Cd4 Hg1 S4 Te1 (I-4m2, tetragonal) / HISS / computed bandgap 1.42 eV
Zr3S2Se4 (P-3m1), +2% biaxial strain in the (0001) plane, other dimensions held / rVV10 (remark: without LO-TO splitting) / top zone-centre optical mode 290 cm-1
As4 Cd1 Ga2 Sn1 (I-42m, tetragonal) / DFT (LDA) / volume per atom 24.6 A^3/atom
zircon lutetium orthovanadate / hybrid DFT (HSE06) / computed direct band gap 4.482 eV [experiment: band gap 3.76 eV (optical absorption)]